Calculated properties

Al$_{3}$CdGaMgO$_{8}$ (R3m, No. 160) was studied in MACE-MPA-0+D3(BJ) (machine-learned potential), where its ΔH$_{f}$ equals -2.70 eV atom⁻¹. Cu$_{3}$GaIn$_{2}$S$_{3}$Se$_{3}$ (P31m, No. 157) was studied in PET-MAD-S 1.6 (machine-learned potential), where its ΔH$_{f}$ equals -0.52 eV atom⁻¹. hexagonal GeO$_{2}$ was studied in r²SCAN, where its ΔH$_{f}$ equals -1.76 eV atom⁻¹. Experimentally, it has a formation enthalpy of -550 kJ/mol (298 K, thermochemical tables). An atomically thin sheet of NbSe$_{2}$ (P6$_{3}$/mmc, No. 194) (1L) was studied in PBE (remark: doubtful: it includes the strain energy of another functional's geometry), where its ΔH$_{f}$ equals -0.87 eV atom⁻¹. Cd$_{2}$SSe (P4/mmm, No. 123) was studied in PET-OMAD-S (machine-learned potential), where its ΔH$_{f}$ equals -0.49 eV atom⁻¹. Al$_{4}$TaTi (Amm2, No. 38) was studied in PBE, where its ΔH$_{f}$ equals -0.34 eV atom⁻¹. BN (Fmm2, No. 42) was studied in PET-OMat-S (machine-learned potential) (remark: doubtful: it includes the strain energy of another functional's geometry), where its ΔH$_{f}$ equals -1.31 eV atom⁻¹. As measured, BN (P63/mmc) has a formation enthalpy of -250 kJ/mol (298 K, NIST-JANAF thermochemical tables). Within PBE, O$_{8}$ScTaTiZr (I$\bar{4}$, No. 82) is found to have a ΔH$_{f}$ of -3.14 eV atom⁻¹.